HSE06@PBE gives ferroelectric NaNO₂ a calculated smallest direct gap of 4.605 eV. Measurements on it find an optical gap of 3.14 eV (293 K).
PBE0@PBE predicts that α-SnSe (-2.4% biaxial strain parallel to (100), zero out-of-plane strain) has a calculated smallest direct gap of 1.446 eV. When unstrained SnSe (Pnma) is measured, the smallest direct gap is 1.3 eV.
DFT-PBEsol predicts that the indium gallium nitride InGaN₂ (P4̄m2) (under uniaxial strain of +2% in the [100] direction) has a calculated smallest direct gap of 0.236 eV. Experimentally, In0.5Ga0.5N (alloy, wurtzite, P63mc) has a band gap of 1.75 eV (film, 295 K, optical absorption).
HSE06@PBE predicts that Y₂GeSiO₇ (C2/m) (under uniaxial strain of -1% in the [100] direction) has a calculated smallest direct gap of 6.308 eV.
GFN1-xTB (tight binding) gives γ-CuI (ε_biax = -0.75% in the (111) plane) a calculated smallest direct gap of 2.682 eV. Experiment gives unstrained CuI (F-43m) a band gap of 2.95 eV.
r2SCAN+rVV10 predicts that the lead titanium oxide PbTiO₃ (R3m) has a calculated smallest direct gap of 2.477 eV.
PW91 predicts that the indium aluminum antimonide In₂AlSb₃ (I4̄m2) has a calculated smallest direct gap of 0.193 eV.
HSE06@PBE gives Al₂AsSb (C222) a calculated smallest direct gap of 1.718 eV.
GW (G₀W₀@PBE) gives the gold scandium tin oxide AuScSn₂O₆ (Pmm2) (under an applied pressure of 10 GPa) a calculated smallest direct gap of 1.677 eV.
HSE06@PBE predicts that the lithium zinc cadmium phosphide Li₂ZnCdP₂ (P4̄m2) (under uniaxial strain of -2% in the [100] direction) has a calculated smallest direct gap of 1.714 eV.
HSE03 predicts that w-InN (ε_biax = -1.2% in the (0001) plane) has a calculated smallest direct gap of 0.394 eV. When unstrained InN (P63mc) is measured, the band gap is 0.7 eV (photoluminescence).
HSE06@PBE predicts that Ge₃N₄ (P31c) has a calculated smallest direct gap of 3.736 eV.